DFT results

formula	symmetry	case	theory	mean atomic volume [Å3/atom]	measured
cinnabar (HgS)	P3_221	+1.6% (11-20) biaxial strain	r2SCAN+D4+SOC	25	unstrained HgS (P3221): volume 23.55 Å³/atom (diffraction)
monoclinic Hf2TiS6	C2/m	-	MACE-MPA-0+D3(BJ) (machine-learned potential)	21	-
tetragonal P2O2Te	I4/mmm	-	PBEsol	14	-
orthorhombic HfVTi2N4	Pmm2	-	PET-MAD-S 1.6 (machine-learned potential)	10	-
tetragonal PdAuAgIn	I-4m2	-1.2% (100) biaxial strain	PBEsol	17	-
hexagonal HfAuAl	P-6m2	-	HSE06	18	-
trigonal CaAu2Te2	P-3m1	-	LDA	26	-
tetragonal Hf3TiC2N2	P4/mmm	-	LDA	11	-
Cs2K2Mg4SbP3	I4mm	-	HSE06	30	-
trigonal HgGeS	P3m1	-2.4% (0001) biaxial strain	optB86b-vdW	25	-
trigonal InGaTe	P3m1	uniaxial strain ε = +2% along [0001]	vdW-DF3-opt2	28	-
Rb2AuI	P4/mmm	-	HSE06	41	-